Simulation summary

formula	symmetry	system	theory	remark	calculated smallest direct gap [eV]	experimental value
monoclinic Ba2LaNbO6 (barium lanthanum niobium oxide)	C2/m	-1.5% uniaxial strain along [001]	GGA-PBE	-	3.235	-
Pb3CdTe4	Imma	-2.4% biaxial strain in the (100) plane	B3LYP	-	1.534	-
hexagonal ordered Si0.5Ge0.5	P63/mmc	+1.2% uniaxial strain along [11-20]	PBE0@PBE	-	1.794	-
trigonal LuInN2 (lutetium indium nitride)	P3m1	on the lattice of ScInN2	GW (G0W0@PBE)	doubtful	1.488	-
zinc-blende ZnS	F-43m	-1.6% uniaxial strain along [110]	HSE06@PBE	-	3.096	unstrained ZnS (β, zincblende, F-43m): band gap 3.84 eV
hexagonal ordered Hg0.5Zn0.5S	P63mc	+6.75% shear strain between [1-100] and [0001]	TPSS	-	0.532	-
Y2InGaS6	P-6m2	-	HSE06@PBE	-	1.406	-
Ba2BiNbO6	I4/m	-	mBJ	-	2.789	Ba2BiNbO6 (double perovskite, R-3): smallest direct gap 3.24 eV (film, UV-vis transmission and reflection)
tetragonal SrSnZr2O6 (strontium tin zirconium oxide)	P4/mmm	at 4 GPa	PW91	-	2.972	-
KF	Fm-3m	-	HSEsol+SOC	-	8.176	band gap 10.8 eV
BiSbS3	R3m	+3% uniaxial strain along [1-100], other dimensions held	LAK	-	0.847	-
GaBP2	R3m	+1.6% biaxial strain in the (0001) plane, other dimensions held	HSE06@PBE	-	1.832	-
h-BN	P63/mmc	at 3 GPa	non-SCC DFTB+LJ (tight binding)	-	3.154	BN (hexagonal (layered), P63/mmc): smallest direct gap 6.42 eV (film, 300 K, photocurrent excitation spectroscopy)
monoclinic InGa5N6 (indium gallium nitride)	Cm	-0.5% biaxial strain in the (001) plane	HSE06@PBE	-	2.500	-
monoclinic SnWO5 (tin tungsten oxide)	Pm	at 15 GPa	GGA-PBEsol	-	1.501	-
monoclinic ordered SnS0.5Se1.5	Pm	+0.8% uniaxial strain along [001]	DFT-LDA	doubtful: the k-points may have missed a band edge, or a crossing of bands	0.693	-
cristobalite-type BPO4	-	+1.6% biaxial strain in the (001) plane	HSE06@PBE	-	9.468	-
cubic AlF3 (aluminum fluoride)	Pm-3m	-	GW (G0W0@PBE)	-	12.93	AlF3 (R-3c): band gap 11.0 eV (approximate value)
rhombohedral Mg2 O6 Si1 Ti1	R3	+3% uniaxial strain along [0001], other dimensions held	DFT-LDA	-	3.489	-
orthorhombic AuInZr2O6 (gold indium zirconium oxide)	Pmm2	-	HSE06@PBE	-	2.223	-
orthorhombic Mg2CdWO6 (magnesium cadmium tungsten oxide)	Imm2	-	r²SCAN	-	2.189	-
monoclinic Li2As3 (lithium arsenide)	C2/m	-	HSE06@PBE	-	0.991	-
HfSTe	R3m	-	HSE06+D3(BJ)-ATM	-	1.371	-
rutile NiF2	-	+1.6% biaxial strain in the (001) plane	PBE+U	-	5.192	unstrained NiF2 (P42/mnm): band gap 9.0 eV
monoclinic In2GaAlN4 (indium gallium aluminum nitride)	Cm	+1.5% uniaxial strain along [100], other dimensions held	HSE06@PBE	-	1.483	-
tetragonal SnS2 (tin sulfide)	I4/m	-	PBE+D3(BJ)	-	0.212	SnS2 (CdI2 type (C6), P-3m1): smallest direct gap 2.88 eV (direct transition, optical absorption)
ordered Mg0.5Cd0.5Cl2	-	freestanding sheet, +4% uniaxial strain in its plane, at right angles to a shortest lattice vector, other dimensions held	r²SCAN	-	5.002	-
Li2GeO3	Cmc21	-	r²SCAN	-	4.580	optical gap 6.0 eV
KSn2AsF2	P-6m2	at 2 GPa	r²SCAN	doubtful: the gap is so narrow that the bands may be crossed or inverted	0.546	-
tetragonal ordered Cd0.25Hg0.75Br2	P-42m	-1% biaxial strain in the (001) plane	PBE0@PBE	-	3.361	-
ZrTiO4	Cmmm	+2% biaxial strain in the (001) plane	GGA-PBE	-	2.188	unstrained ZrTiO4 (alloy, Pbcn): band gap 3.65 eV (diffuse reflectance at room temperature)
trigonal Mo1 Se3 Te1 W1	P3m1	-2.25% uniaxial strain along [1-100]	HSE06@PBE	-	1.726	-